BaCu9Si4 (I4/mcm): calculated and measured properties

### Volume
| source | value | notes |
|---|---|---|
| r2SCAN | 13.83 Å³/atom | calculated |
| experiment | 14.08 Å³/atom | diffraction |